{"compound": "xenotime-type LuPO4", "method": "MS2", "C33 [GPa]": 407, "C44 [GPa]": 83.7, "C66 [GPa]": 22.4, "lab value": "C33 = 382 GPa (Brillouin scattering), C44 = 84.6 GPa (Brillouin scattering), C66 = 21.7 GPa (Brillouin scattering)"}
{"compound": "chalcopyrite AlCuSe2", "method": "RPBE", "mean atomic volume [A^3/atom]": 23, "lab value": "volume = 21.54 Å³/atom (diffraction)"}
{"compound": "Laves phase Bi2Cs", "method": "rVV10", "longitudinal wave velocity vl [km/s]": 2.38, "S-wave velocity VS [km/s]": 1.17, "Debye temp. [K]": 114, "lab value": "Debye temperature = 123 K (single crystal, calorimetric, low-temperature specific heat)"}
{"compound": "chalcopyrite ZnGeAs2", "method": "OFR2", "C33 [GPa]": 103, "C44 [GPa]": 55.2, "C66 [GPa]": 54.3}
{"compound": "chalcopyrite GaCuS2", "method": "optB86b-vdW", "remark": "without LO-TO splitting", "maximum zone-center phonon frequency (no LO-TO splitting) [1/cm]": 348, "lab value": "highest zone-centre phonon = 372 cm⁻¹ (chalcopyrite, Raman spectroscopy)"}
{"compound": "xenotime HoPO4", "method": "rVV10", "bulk modulus B0 [GPa]": 149, "lab value": "bulk modulus = 152 GPa (zircon, single crystal, 300 K, high-pressure single-crystal XRD)"}
{"compound": "Au2Zr", "space_group": "I4/mmm, no. 139", "method": "PBEsol", "ΔHf [eV per atom]": -0.6}
{"compound": "bertrandite Be4Si2O9H2", "method": "r2SCAN", "mean atomic volume [A^3/atom]": 9, "lab value": "volume = 8.94 Å³/atom (diffraction)"}
{"compound": "rocksalt MgS", "space_group": "Fm-3m, no. 225", "method": "PBE", "mean atomic volume [A^3/atom]": 18, "lab value": "volume = 17.61 Å³/atom (diffraction)"}
{"compound": "wurtzite GaN", "space_group": "P6_3mc, no. 186", "method": "vdW-DF-cx", "bulk modulus B0 [GPa]": 184, "lab value": "bulk modulus = 203 GPa (wurtzite)"}
{"compound": "scheelite-type WCaO4", "method": "rev-vdW-DF2", "remark": "without LO-TO splitting", "maximum zone-center phonon frequency (no LO-TO splitting) [1/cm]": 899, "lab value": "highest zone-centre phonon = 910 cm⁻¹ (spontaneous Raman)"}
{"compound": "rhombohedral perovskite AlPrO3", "method": "revTPSS", "modulus of elasticity in shear (isotropic) [GPa]": 120, "isotropic modulus of elasticity E [GPa]": 299, "isotropic Poisson's ratio": 0.247, "C11 [GPa]": 357, "C12 [GPa]": 133, "C13 [GPa]": 94.9}
{"compound": "NaCl-type YbAs", "method": "revPBE+D3", "calculated energy gap [eV]": 0.0, "lab value": "band gap = 0 eV (a metal, no gap)"}
{"compound": "K2FeGe3Se8", "space_group": "P21", "method": "PBEsol", "ΔHf [eV per atom]": -0.5}
{"compound": "AlO2H", "space_group": "Pmn2_1, no. 31", "method": "HSE06+D3", "calculated minimum direct band gap [eV]": 8.16}
{"compound": "rock-salt SrSe", "space_group": "Fm-3m", "system": "on the r2SCAN+rVV10 structure", "method": "G0W0@r2SCAN, plus r2SCAN's shift by spin-orbit coupling", "calculated minimum direct band gap [eV]": 4.52, "lab value": "smallest direct gap = 4.47 eV (single crystal, optical spectra)"}
{"compound": "AlB2-type TiB2", "method": "r2SCAN+rVV10", "bulk modulus B0 [GPa]": 264, "lab value": "bulk modulus = 260 GPa (powder, high-pressure X-ray diffraction)"}
{"compound": "EuWO4", "space_group": "I41/a", "method": "LDA", "mean atomic volume [A^3/atom]": 13}
{"compound": "CsCl-type TlBr", "space_group": "Pm-3m", "system": "on the r2SCAN+rVV10 structure", "method": "r2SCAN with spin-orbit coupling, by independent particles and with the shift to HSE06's gap, where absorption reaches 1 per μm", "remark": "by direct transitions alone, 0.57 eV above the indirect gap", "calculated optical gap E_opt [eV]": 2.27, "lab value": "band gap = 2.68 eV (cubic, 298 K)"}
{"compound": "Ta3N5", "space_group": "Cmcm, no. 63", "method": "r2SCAN", "a-axis lattice constant [Å]": 3.873, "b-axis lattice constant [Å]": 10.261, "lattice parameter c [Å]": 10.296, "lab value": "a = 3.886, b = 10.212, c = 10.262 Å (diffraction, on the paper's own axes)"}
{"compound": "rhombohedral Sm", "method": "optB88-vdW", "a-axis lattice constant [Å]": 3.616, "lattice parameter c [Å]": 26.100, "lab value": "a = 3.621, c = 26.25 Å (Sm type, rhombohedral (hexagonal axes), single crystal, Weissenberg and precession X-ray)"}
{"compound": "CsOH", "space_group": "Cmc2_1, no. 36", "method": "optB86b-vdW", "a-axis lattice constant [Å]": 4.324, "b-axis lattice constant [Å]": 11.357, "lattice parameter c [Å]": 4.415}
{"compound": "Cs2HgCl4", "space_group": "Pnma", "method": "B3LYP", "calculated minimum direct band gap [eV]": 4.57}
{"compound": "inverse spinel Fe2MgO4", "space_group": "Imma, no. 74", "method": "vdW-DF-cx", "ΔHf [eV per atom]": -1.8, "lab value": "Fe2MgO4 (magnesioferrite, inverse spinel, Fd-3m): formation enthalpy = -1427 kJ/mol (298 K)"}